geikielite (magnesium titanium trioxide) (No. 148) / PBEsol / volume: 10.2 Å³ per atom [experimental value: volume = 10.25 Å³/atom (diffraction)]
hexagonal TaMoCN (No. 187) / PBEsol / volume: 10.5 Å³ per atom
monoclinic Ta4Ti2NbVB8 (No. 12) / PBEsol / volume: 11.4 Å³ per atom
tetragonal SnCuO2 (No. 99) / LDA (remark: doubtful: it relaxed to a cell whose proportions differ from the given one's by over 8%) / volume: 13.6 Å³ per atom
monoclinic GeSiN2O (No. 8) / PBE / volume: 13.1 Å³ per atom
reidite (zirconium(IV) silicate) (No. 88) / PBEsol / volume: 9.8 Å³ per atom [experimental value: volume = 9.81 Å³/atom (diffraction)]
orthorhombic CrGe2S3 (No. 71) / r2SCAN / volume: 18.4 Å³ per atom
MgCN2 (C2/m) / PET-MAD-S 1.6 (machine-learned potential) / volume: 10.9 Å³ per atom
rhombohedral Al8AsP3Bi4 (No. 160) / PET-MAD-S 1.6 (machine-learned potential) / volume: 26.3 Å³ per atom
rhombohedral InGaNAs (No. 160) / PET-OMat-S (machine-learned potential) / volume: 19.7 Å³ per atom
HfZrTa2Nb2V2C8 (R3m) / SevenNet-0 (machine-learned potential) / volume: 11.1 Å³ per atom
hcp palladium / PBEsol / volume: 14.7 Å³ per atom [experimental value: Pd (Fm-3m): volume = 14.71 Å³/atom (diffraction)]
Cd4ZnSe5 (Cm) / PET-OMAD-S (machine-learned potential) / volume: 26.9 Å³ per atom
monoclinic Zn3CdS3Se (No. 8) / PET-OMAD-S (machine-learned potential) / volume: 21.3 Å³ per atom
indium monoantimonide (InSb) / PBE+D3(BJ) / volume: 35.4 Å³ per atom [experimental value: volume = 34.12 Å³/atom (diffraction)]
monoclinic In3Ga3Se5Te (No. 8) / r2SCAN+D3(BJ) / volume: 28.0 Å³ per atom
high-temperature clinoenstatite (MgSiO3) (C2/c) / PBEsol / volume: 10.8 Å³ per atom [experimental value: MgSiO3 (Pbca): volume = 10.39 Å³/atom (diffraction)]
orthorhombic InGa2N3 (No. 36) / PBE / volume: 13.0 Å³ per atom
tetragonal Zr3TiO8 (No. 121) / PET-MAD-S 1.6+D3(BJ) (machine-learned potential) / volume: 11.0 Å³ per atom
monoclinic GeSiO4 (No. 14) / MACE-MPA-0+D3(BJ) (machine-learned potential) / volume: 8.7 Å³ per atom
monoclinic Rb2CaHfSe4 (No. 12) / PBEsol / volume: 28.4 Å³ per atom
rhombohedral Pt4BiSb7 (No. 146) / PET-OMat-S (machine-learned potential) / volume: 23.8 Å³ per atom
tetragonal Sr2HfSnO6 (No. 87) / PBE / volume: 13.8 Å³ per atom
trigonal As2CrO6 (No. 162) / PW91 (remark: doubtful) / volume: 10.4 Å³ per atom